r2SCAN meta-GGA predicts that TaGa2 [Cmmm] has a volume of 16.0 Å³ per atom.

r2SCAN meta-GGA predicts that Pt5Ge2 [C2/c] has a volume of 16.2 Å³ per atom.

r2SCAN meta-GGA predicts that Ta2Ga [I4/mcm] has a volume of 16.8 Å³ per atom.

r2SCAN meta-GGA gives copper metavanadate [P-1] a volume of 12.3 Å³ per atom.

r2SCAN meta-GGA predicts that Cd2Zn [Fm-3m] has a volume of 21.4 Å³ per atom.

r2SCAN meta-GGA predicts that LaMg4Ir [P3221] has a volume of 23.1 Å³ per atom.

r2SCAN meta-GGA predicts that vanadium monosulfide [P63/mmc] has a volume of 15.7 Å³ per atom. Experimentally, it has a volume of 14.21 Å³/atom (diffraction).

r2SCAN meta-GGA predicts that NiTeO4 [P21/c] has a volume of 10.9 Å³ per atom.

r2SCANh predicts that LuSc16In15O48 [R3] has a volume of 12.2 Å³ per atom.

r2SCAN meta-GGA predicts that FeB2O4 [Pbcn] has a volume of 10.1 Å³ per atom.

r2SCAN meta-GGA gives W23Rh48P [Pm] (no spin) a volume of 14.2 Å³ per atom.

r2SCAN+rVV10 gives tetragonal silicon disulfide [I-42d] a volume of 21.7 Å³ per atom. Measurements on it find a volume of 21.34 Å³/atom (diffraction).

HSE06 hybrid DFT predicts that CeGeO4 [I41/amd] has a volume of 13.3 Å³ per atom.

r2SCAN meta-GGA predicts that TbRe2SiC [Cmcm] has a volume of 15.5 Å³ per atom.

r2SCAN+rVV10 predicts that Ta2Se [P4/nmm] has a volume of 18.9 Å³ per atom. Experimentally, it has a volume of 18.67 Å³/atom (diffraction).

r2SCAN+U gives BaNd2CoO5 [Immm] a volume of 15.0 Å³ per atom. As measured, it has a volume of 14.87 Å³/atom (diffraction).

r2SCAN meta-GGA gives Y16Hf15SbO56 [R-3m] a volume of 12.9 Å³ per atom.

r2SCAN meta-GGA gives calcium tantalum oxynitride [Pmc21] a volume of 12.3 Å³ per atom.

r2SCAN meta-GGA gives LaNiGa [Pnma] a volume of 19.6 Å³ per atom. Experimentally, LaNiGa (P21/c) has a volume of 20.64 Å³/atom (diffraction).

r2SCAN meta-GGA predicts that Lu3Fe4Ge4 [Immm] has a volume of 16.9 Å³ per atom.

r2SCAN meta-GGA gives V2Mn3Ga [P-3m1] a volume of 13.6 Å³ per atom.

r2SCAN+rVV10 predicts that Sr2Pd2Bi3 [C2/m] has a volume of 28.6 Å³ per atom.

HSE06 hybrid DFT predicts that Sc2V3O8 [C2/m] has a volume of 10.8 Å³ per atom.

r2SCAN+U gives SrNiTeO6 [P312] a volume of 13.2 Å³ per atom.